PET-OMat-S (machine-learned potential) run on α-iron disilicide, +0.75% [100] uniaxial strain finished: strain energy = 0.571 meV atom⁻¹, σ_uniaxial (tensile > 0) = 1.997 GPa
PBE run on B2 NiTi finished: atomic volume = 13.7 Å³/atom; vs measured: NiTi (P21/m): volume = 13.70 Å³/atom (diffraction)
PBEsol run on ScIn2AlO6 in R3, R3 order with 42% unlike pairs finished: a-axis length = 5.276 Å, cell parameter along the c axis = 14.05 Å, calculated density = 5.846 g cm⁻³, nearest-neighbor distance averaged over all atoms = 1.990 Å
rSCAN run on nickel carbide (Ni3C) in Pnma, orthorhombic finished: N(E) within ~0.4 eV of E_F = 0.636 states/eV per atom
MACE-MPA-0 (machine-learned potential) run on W3Mo3Co7 in R3m finished: softest optical mode frequency at q = 0 (negative if unstable) = 60.49 cm⁻¹
rigid-ion Morse (force field) run on Ba3SrSn4O12 in Pmm2, orthorhombic (remark: doubtful) finished: atomic volume = 13.9 Å³/atom
PBEsol run on germanium(II) oxide (GeO), nanosheet, in the NiO lattice finished: nearest-neighbor distance averaged over all atoms = 2.124 Å, thickness d from the bottommost to the topmost atom = 1.952 Å, ⟨d⟩ from the Ge site to its 4 NNs = 2.124 Å
PBE run on Fe3Mn in Pm-3m, cubic (remark: doubtful) finished: atomic volume = 10.3 Å³/atom